Computed values

Sn₅Ge₃ in P4̄3m, biaxially strained by +2.4% in the (001) plane, cell otherwise fixed
functional: MACE-MPA-0 (machine-learned potential)
energy relative to the unstrained cell: 8.522 meV/atom
mean in-plane stress, positive in tension: 1.737 GPa

FeSbI in Pmn21
functional: DFT (PBEsol)
formation energy: -0.1 eV per atom

Ge₂Ga₂Te₅ in P3̄m1, biaxially strained by +2.4% in the (0001) plane, cell otherwise fixed
functional: r2SCAN+rVV10
calculated band gap: 0.0 eV

Hg₂SeTe in P3m1
functional: DFT (PBE)
lowest optical phonon at the zone centre (negative if imaginary): 18.30 cm⁻¹

InGaTe2 in I222, -1.2% biaxial strain in the (001) plane
functional: DFT (PBEsol)
longest distance from In to its first shell of neighbours: 3.425 Å
strain normal to the (001) plane: 0.985 %

NbTaAl6 in C2/m
functional: DFT (PBE)
volume: 16 Å³ per atom

Mg₂STe in P3m1, under biaxial strain of +2% in the (112̄0) plane
functional: MACE-MPA-0+D3(BJ) (machine-learned potential)
volume: 28 Å³ per atom

wurtzite ZnO in P6₃mc, +0.5% [112̄0] uniaxial strain
functional: DFT (PBEsol)
remark: without LO-TO splitting
highest zone-center phonon frequency: 531 cm⁻¹
experiment: ZnO (P63mc): highest zone-centre phonon = 552 cm⁻¹ (the silent B1 mode, at 10 K, by inelastic neutron scattering, on a single crystal)

PtZnSeTe in P4/mmm
functional: revTPSS
density of states within about 0.2 eV of the Fermi level: 0.308 states/eV per atom
mean Fermi velocity: 10.26 10⁵ m/s

TiPtS3Se, sheet, on the lattice of SnPtS3Se
functional: DFT-LDA
calculated smallest direct gap: 0.755 eV

low cristobalite (SiO₂)
functional: DFT (PBEsol)
remark: doubtful: it includes the strain energy of another functional's geometry
formation energy: -2.9 eV per atom
experiment: formation enthalpy = -909.5 kJ/mol (α-cristobalite, 298 K)

PtPdNi2 in R3m
functional: EAM (force field)
volume: 13 Å³ per atom

CuNi₂O₄ in Fd3̄m
functional: PBE+U
formation energy: -1.0 eV per atom

InI, atomically thin sheet, +0.8% in-plane biaxial strain
functional: HSEsol
ionization potential: 5.2 eV

CdSn₂ZnO₄ in Imm2
functional: DFT-LDA
remark: doubtful
hole mass (harmonic mean over directions): 1.278 m_e

Sr₂HfTiO₆ in I4/m
functional: DFT-LDA
remark: doubtful
mean electron effective mass: 0.75 electron masses